First-principles data

We ran DFT (PBEsol) on Cs$_2$SeF$_4$Cl$_2$ in I4/m and found that its volume per atom is 28.4 A^3/atom.

When BaGa2Se2Te2 in Cccm is calculated with DFT (r2SCAN) (remark: without LO-TO splitting), the highest Γ-point phonon frequency is 263 cm^-1.

Experimentally, unstrained PdCoO2 (delafossite, R-3m) has a resistivity of 2 μΩ cm (in the basal plane, 298 K). We ran DFT (r2SCAN) on delafossite PdCoO2 in R-3m (+3.6% shear strain between [11-20] and [0001]) and found that its electrical resistivity at 300 K is 4.9 μΩ·cm.

When LiAg4Br5 in I4/m is calculated with DFT (r2SCAN), the calculated band gap is 1.62 eV.

When Cs2ZrBr5Cl in Cm is calculated with DFT (r2SCAN), the ε(0) is 7.7.

When Cs$_2$K$_2$Mg$_4$SbAs$_3$ in I4mm ((001) in-plane biaxial strain of -1.5%) is calculated with hybrid DFT (HSE06), the a-axis length is 6.507 Å, the length of lattice vector c is 17.39 Å, the theoretical density is 3.554 g/cc, the average nearest-neighbor distance ⟨d$_{NN}$⟩ is 3.002 Å, the smallest first-neighbour distance of antimony is 2.869 Å and the maximum first-shell bond length around antimony is 2.869 Å.

When Li$_2$InAlSe$_2$S$_2$ in C2 is calculated with mBEEF (remark: doubtful: it includes the strain energy of another functional's geometry), the ΔE$_f$ is -1.21 eV per atom.

When Hf$_4$RhZn in P4/mmm is calculated with DFT (PBEsol), the wavenumber of the lowest-lying optical phonon at the Brillouin zone centre (negative if imaginary) is 62.53 cm^-1, the 300 K lattice-scattering resistivity in the basal plane is 22.75 μΩ·cm, the c-axis resistivity due to electron-phonon scattering at 300 K is 44.04 μΩ·cm, the EPC constant λ is 0.358 and the mean free path of electrons at 300 K is 5.767 nm.

When CaSn$_2$S$_3$ in P$\bar{3}$m1 (in the CaSn$_2$Se$_3$ lattice) is calculated with DFT (PBEsol) (remark: without LO-TO splitting), the highest Γ-point phonon frequency is 225 cm^-1.

When MgZrCu in P4/nmm (in the MgZrAg lattice) is calculated with DFT-LDA, the near-Fermi-level density of states (DOS, window half-width ≈ 0.2 eV) is 0.481 states/eV per atom.

When WRhAl in P3$_1$12 is calculated with AM05+SOC (remark: doubtful: it includes the strain energy of another functional's geometry), the ΔE$_f$ is -0.22 eV per atom.

In the lab, SnSe (Fm-3m) at ambient pressure shows a volume of 27.27 Å³/atom (diffraction). We ran vdW-DF3-opt2 on stannous selenide in Fmm2 (under 3 GPa pressure) and found that its volume per atom is 26.4 A^3/atom.

When Z-phase NbCrN (uniaxial strain ∥ [001]: +2%) is calculated with DFT (r2SCAN), the near-Fermi-level density of states (DOS, window half-width ≈ 0.2 eV) is 0.356 states/eV per atom, the strain energy E$_s$ is 5.910 meV atom⁻¹ and the axial stress under uniaxial loading (tensile positive) is 8.178 GPa.

We ran rigid-ion Morse (force field) on SiGe3O8 in P-4 (-2.4% biaxial strain in the (001) plane) and found that its volume per atom is 19.4 A^3/atom.

When PdNi$_5$ in P$\bar{6}$m2 is calculated with DFT (r2SCAN) (remark: doubtful: the result may have an error that comes from the set-up or the analysis), the wavenumber of the lowest-lying optical phonon at the Brillouin zone centre (negative if imaginary) is -290.1 cm^-1.

When AlB$_3$P$_4$ in Cm ((010) in-plane biaxial strain of +0.8%) is calculated with AM05, the strain energy E$_s$ is 1.815 meV atom⁻¹ and the direction-averaged in-plane stress σ$_{ip}$ (positive for tension) is 2.614 GPa.

We ran hybrid DFT (HSE06) on NiCuAl in Imm2 and found that its volume per atom is 11.9 A^3/atom.

We ran hybrid DFT (HSE06) on NbAsS in Immm and found that its near-Fermi-level density of states (DOS, window half-width ≈ 0.2 eV) is 0.622 states/eV per atom.

We ran DFT-LDA on Pb$_2$GeSn in R$\bar{3}$m and found that its volume per atom is 32.2 A^3/atom.

As measured, CsSnCl2Br (alloy, Pm-3m) has a band gap of 2.42 eV (diffuse reflectance). We ran DFT (PBEsol) on CsSnCl$_2$Br in Cm and found that its calculated band gap is 1.09 eV.

When AlB$_6$N$_4$P$_3$ in R3m ((0001) in-plane biaxial strain of +3%) is calculated with DFT (r2SCAN), the strain energy E$_s$ is 25.03 meV atom⁻¹ and the direction-averaged in-plane stress σ$_{ip}$ (positive for tension) is 13.94 GPa.

We ran r2SCAN+D3(BJ) on Si2CGe in Fmm2 (-1.6% uniaxial strain along [001]) and found that its near-Fermi-level density of states (DOS, window half-width ≈ 0.2 eV) is 0.030 states/eV per atom.

As measured, unstrained InSb (F-43m) has a volume of 34.12 Å³/atom (diffraction). We ran hybrid DFT (HSE06) on InSb-IV in Cmcm (-1.2% uniaxial strain along [100]) and found that its volume per atom is 27.8 A^3/atom.

We ran hybrid DFT (HSE06) on CrHfAs$_2$ in P$\bar{3}$m1 and found that its volume per atom is 18.6 A^3/atom.